DFT results

Ga2Te2ClI, atomically thin sheet, biaxial in-plane strain ε = +1.5% by rSCAN (remark: doubtful) -> CBM depth below vacuum 4.5 eV
BaSrNiAsO6 (P4/nmm, no. 129) by DFT (PBEsol) -> heat of formation -1.9 eV per atom
CaMg2AsBi (P3m1, no. 156) by r2SCAN meta-GGA (remark: doubtful) -> conduction-band effective mass 0.35 m0
CaBaHfZrO6 (Pm), +3% uniaxial strain along [100] by DFT (PBE) -> calculated direct band gap 3.825 eV
GaNbO4 (I-4m2, no. 119) by DFT (PBE) (remark: doubtful) -> conduction-band effective mass 0.56 m0
SiGe (Cm, no. 8) by GW (G₀W₀@PBEsol) -> calculated direct band gap 1.440 eV
RbAu4In2 (I4/mcm, no. 140), +1.6% uniaxial deformation along [001] by r2SCAN meta-GGA (remark: doubtful) -> DOS near EF (about ±0.4 eV) 0.350 states/eV per atom, energy difference ΔE with respect to the unstrained lattice 2.223 meV atom⁻¹
GaN (P63/mmc, no. 194) by r²SCAN+D3(BJ) -> mean atomic volume 10 A^3/atom; vs observed: GaN (P63mc): volume = 11.52 Å³/atom (diffraction)